When rhombohedral calcium zirconate [No. 161] is calculated with DFT (PBEsol), the volume is 13.1 Å³/atom. In experiments on CaZrO3 (Pm-3m), the volume is 12.99 Å³/atom (diffraction). We ran r2SCAN+rVV10 on tetragonal K$_{2}$InNbS$_{4}$ [No. 121] and found that its density is 3.14 g/cm³, its energy above competing phases is 130 meV/atom and its cohesive energy is 4.12 eV/atom.